Calculated properties

L12 Ni<sub>3</sub>Ge, Mo-for-Ge substitution, x_Mo = 25% by DFT (PBEsol) => electronic density of states near the Fermi level (within about 0.4 eV) 0.697 states/eV per atom
Ta<sub>2</sub>Nb<sub>5</sub>Co<sub>6</sub> in R-3m, (10-11)-oriented surface, 4.2 Å thick film by DFT (PBEsol) => specific surface energy 3.1 J m⁻²
LaPd2Al3 in P6/mmm by rMS-RPBEl => electronic density of states near the Fermi level (within about 0.4 eV) 0.484 states/eV per atom
InAlS<sub>2</sub> in Ima2, (010)-oriented surface, 9.0 Å thick film by DFT (LDA) (remark: doubtful: it includes the strain energy of another functional's geometry) => specific surface energy 0.3 J m⁻²
Pb2HfRuO6(100) surface in I4/m, film thickness 8.5 Å by DFT (r2SCAN) => VBM depth below vacuum 4.8 eV
Ni3P in Cmcm, (001) surface, 13.1 Å film by HISS => workfunction 4.2 eV
CaPdAgSi<sub>2</sub> in I-4m2, (100)-oriented surface, 4.2 Å thick film by PET-OMAD-S (machine-learned potential) => specific surface energy 1.1 J m⁻²
Ti<sub>6</sub>TaCo<sub>5</sub> in Immm, neutral Ti vacancy (next to 7 Co, 1 Ta and 6 Ti), 24-atom cell, μ<sub>i</sub> = μ<sub>i</sub>(pure element) by DFT (r2SCAN) (remark: doubtful: it includes the strain energy of another functional's geometry) => energy of formation 2.8 eV
Na<sub>2</sub>AuSn<sub>3</sub> in P6<sub>3</sub>/mmc by DFT (r2SCAN) => a 9.681 Å, c-axis lattice parameter 7.553 Å; vs observed: a = 9.585, c = 7.516 Å (single crystal, single-crystal X-ray diffraction)
Ca8Y in I4/mmm by DFT (PBEsol) => electronic density of states near the Fermi level (within about 0.2 eV) 1.529 states/eV per atom, Voigt–Reuss–Hill shear modulus 8.57 GPa, VRH Young's modulus 22.46 GPa, elastic stiffness c11 35.17 GPa, elastic stiffness c12 6.50 GPa, elastic stiffness c13 17.26 GPa
BaAgBi in P6<sub>3</sub>/mmc by hybrid DFT (HSE06) => theoretical gap between the highest occupied and lowest unoccupied levels 0.000 eV
RbK2I3 in Immm, Cs substituting for K, 1 in 10 by PET-MAD-S 1.6 (machine-learned potential) => substitution energy 0.0 eV
Zn<sub>5</sub>STe<sub>4</sub> in Imm2, (100)-oriented surface, 6.3 Å thick film by DFT (LDA) => VBM depth below vacuum 5.5 eV
LiHAlPO5 in P-1, neutral Al vacancy (site 2 of 2), 36-atom cell by DFT (PBEsol) => net spin magnetic moment per cell 3 μ_B
A15 Nb<sub>3</sub>Al, Cd-for-Al substitution, x_Cd = 25% by DFT (r2SCAN) => electronic density of states near the Fermi level (within about 0.4 eV) 1.153 states/eV per atom
C14 Be<sub>2</sub>W, neutral W-on-Be antisite defect (site 2 of 2), 36-site supercell by DFT (PBEsol) => electronic density of states near the Fermi level (within about 0.4 eV) 0.304 states/eV per atom
Nb<sub>4</sub>Ru<sub>5</sub>Ni in C2/m by DFT (LDA) => theoretical E<sub>gap</sub> 0.0 eV
ferroelectric LiNbO3 in R3c, As substituting for Li, 1 in 8 by BEEF-vdW => maximum site-projected spin moment 0.454 μ_B
wolframite-type MgWO4 in P2/c, Cu substituting for Mg, 25% Cu by HISS => theoretical largest gap near E<sub>F</sub> 4.253 eV, theoretical gap between the highest occupied and lowest unoccupied levels 4.253 eV, net spin magnetic moment per cell 1 μ_B, maximum site-projected spin moment 0.842 μ_B; vs observed: undoped MgWO4 (wolframite, P2/c): band gap 4.06 eV (direct, optical absorption)
BaMg<sub>2</sub>MnSe<sub>4</sub> in P2<sub>1</sub>/m, neutral Ba vacancy, 32-atom cell, μ<sub>i</sub> = μ<sub>i</sub>(pure element) by N12 (remark: doubtful: it includes the strain energy of another functional's geometry) => energy of formation 4.3 eV
HfO<sub>2</sub> in Pca2<sub>1</sub>, W-for-Hf substitution, substitution level 1/8 by DFT (r2SCAN) => net spin magnetic moment per cell 2 μ_B
La<sub>2</sub>PtPd<sub>2</sub> in Immm, (010)-oriented surface, 13.3 Å thick film by vdW-DF3-opt2 => electronic density of states near the Fermi level (within about 0.2 eV) 0.757 states/eV per atom
Mo<sub>5</sub>Al<sub>3</sub> in I4/mcm, (001)-oriented surface, 11.1 Å thick film by vdW-DF3-opt2 => workfunction 4.6 eV
BaPd<sub>2</sub>Sn<sub>2</sub> in P4/nmm by DFT (PBEsol) => volume 24 Å^3/atom